| formula | space group | method | bulk modulus [GPa] | experimental value |
|---|---|---|---|---|
| monoclinic iron germanide | - | r²SCAN | 109 | FeGe (cubic B20, P213): bulk modulus = 130 GPa (295 K, high-pressure synchrotron powder diffraction) |
| ferrous chloride (FeCl<sub>2</sub>) | C2/m, #12 | r2SCAN+U+rVV10 | 26 | FeCl2 (R-3m): bulk modulus = 35.3 GPa |